Computed values

formula, space group, system, method, remark, result, observed
W3VC2N2, R-3m, on the lattice of Ti3VC2N2, DFT-HSE06, -, calculated bandgap energy 0.00 eV, -
PtNiBa4, P2/m, -, DFT-PBEsol, -, D(E) averaged from about 0.4 eV below to about 0.4 eV above E_F 0.625 states/eV per atom; largest normal-mode wavenumber at the simulation cell's Brillouin-zone center 112.3 cm⁻¹; formation energy referenced to the R-3m phases of Ba2Pt and Ba2Ni 3.733 meV per atom, -
WZr4HfN6, P3m1, -, PET-MAD-S 1.6 (machine-learned potential), -, lowest zone-centre optic mode frequency (negative when imaginary) 64.47 cm⁻¹, -
ordered Sr2Si0.5Ge0.5O4, F222, "+2.25% shear, axes [100] and [001]", B3LYP, without LO-TO splitting, highest phonon wavenumber at q = 0 (without LO–TO splitting) 869 cm⁻¹, -
Ag2BaSi2, I4/mmm, (110) in-plane biaxial strain of -1%, optB88-vdW, -, calculated bandgap energy 0.00 eV, -
ordered Ga0.2Al0.8P0.2Sb0.8, R3m, -, DFT (LDA), -, formation enthalpy -0.23 eV atom⁻¹, -
Pt5Rh, Cmmm, "(010) biaxial strain, ε_∥ = +3%, ε_⊥ = 0", DFT-HSE06, -, "D(E) averaged from about 0.2 eV below to about 0.2 eV above E_F 1.415 states/eV per atom; strain energy E_s 45.07 meV per atom; average in-plane normal stress (+ tensile, − compressive) 14.70 GPa", -
Zn3AgZr4, P4/mmm, -, DFT-r2SCAN, -, theoretical density 7.393 g/cm3; mean distance to the closest neighbouring atom 2.882 Å; a-axis length 3.295 Å; unit-cell parameter c 13.84 Å; ⟨d⟩ from the Ag site to its 8 NNs 2.988 Å, -
ZrPdAg, I4mm, -, DFT-PBEsol, -, ⟨ρλ⟩ (orientational average) 14.98 10⁻¹⁶ Ω m²; product of resistivity and electron mean free path in the ab plane 14.16 10⁻¹⁶ Ω m²; c-axis resistivity–mean free path product 16.95 10⁻¹⁶ Ω m²; Poisson's ratio (Hill) 0.350, -
Mg2K3F7, I4/mmm, -, r²SCAN+D3(BJ)-ATM, -, formation enthalpy -3.51 eV atom⁻¹, -
YSeO3F, P2_1/m, uniaxial strain ∥ [100]: -1.5%, GW (G0W0@r²SCAN), -, calculated lowest direct bandgap 6.799 eV, -
MgZnO2, R3m, at 10 GPa, LAK, -, calculated lowest direct bandgap 2.556 eV, "MgZnO2 (alloy, P63mc): band gap = 4.5 eV (film)"
Pb6SSe5, C2/m, -, SCAN+rVV10, doubtful, electron effective mass 0.14 m₀, -
YAuSe2, R-3m, -, DFT-PBEsol, -, static k value 11.3, -
Al2Zr5, C2/m, pressure: 6 GPa, DFT-PBEsol, -, D(E) averaged from about 0.2 eV below to about 0.2 eV above E_F 0.843 states/eV per atom, -
In2Ti3Al3, Amm2, lattice fixed to that of Mg3Ti3In2, DFT-HSE06, "doubtful: the cells may be in different spin or electronic states, so their differences needn't come from the stated change", D(E) averaged from about 0.2 eV below to about 0.2 eV above E_F 0.488 states/eV per atom; DOS spin polarization near E_F -29.27 %; maximum site-projected spin moment 1.063 μ_B, -
Au5Lu, F-43m, -, DFT (LDA), -, D(E) averaged from about 0.2 eV below to about 0.2 eV above E_F 0.487 states/eV per atom, -
InGaAl2Sb4, Amm2, -, DFT-PBEsol, -, average volume per atom 30.3 A^3/atom, -
Mn5Si, Cmmm, pressure: 2 GPa, PBEsol+DMFT, -, largest long-lived d-shell local moment in the paramagnetic state 2.341 μ_B; largest instantaneous d-electron local moment 2.807 μ_B, -
Ga2ZnAgLa, I-4m2, -, DFT-PBEsol, -, D(E) averaged from about 0.2 eV below to about 0.2 eV above E_F 0.383 states/eV per atom; Hill-averaged shear modulus G_H 43.50 GPa; isotropic Young's modulus in the Voigt–Reuss–Hill (VRH) scheme 111.6 GPa; elastic tensor component C11 144.2 GPa; elastic tensor component C12 41.19 GPa; elastic tensor component C13 68.09 GPa, -
TeO2 (tellurium dioxide), C2, pressure: 4.5 GPa, DFT-PBEsol, without LO-TO splitting, highest phonon wavenumber at q = 0 (without LO–TO splitting) 705 cm⁻¹, "TeO2 (P41212): highest zone-centre phonon = 786 cm⁻¹ (at 85 K, by Raman scattering, on a single crystal)"
TlAgSe2, R-3m, -, MACE-MPA-0 (machine-learned potential), -, formation enthalpy -0.16 eV atom⁻¹, -
NbIrCo4, F-43m, -, HSEsol, -, average volume per atom 12.3 A^3/atom, -
Co3N (tricobalt nitride), P6_322, uniaxial strain ∥ [0001]: -0.75%, DFT-PBEsol, without LO-TO splitting, highest phonon wavenumber at q = 0 (without LO–TO splitting) 595 cm⁻¹, -
SnSi3GeO9, C2, -, DFT-r2SCAN, -, average volume per atom 11.7 A^3/atom, -
AuLaOS, Cmme, -, AM05, -, calculated lowest direct bandgap 1.008 eV, -
Fe2Pb2MgS5, R3m, -, PET-OMat-S (machine-learned potential), without LO-TO splitting, highest phonon wavenumber at q = 0 (without LO–TO splitting) 282 cm⁻¹, -
ordered Hf0.5Ti0.5PdW, Imm2, uniaxial strain ∥ [010]: +0.75%, PET-OMat-S (machine-learned potential), -, average volume per atom 17.4 A^3/atom, -
VBiPbO5, P-1, uniaxial strain ∥ [001]: -1%, DFT-PBEsol, -, average volume per atom 15.8 A^3/atom, -
CaSi2O5, C2/c, on the lattice of CaGe2O5, HSE06+BSE, -, binding energy E_bind of the lowest momentum-direct exciton 0.752 eV; n(589 nm) with excitonic effects 1.779, -
GaAg2LaS4, I-4, -, DFT-PBEsol, without LO-TO splitting, highest phonon wavenumber at q = 0 (without LO–TO splitting) 333 cm⁻¹, -
PbPtAsO6, P312, -, BLYP, -, formation enthalpy -0.97 eV atom⁻¹, -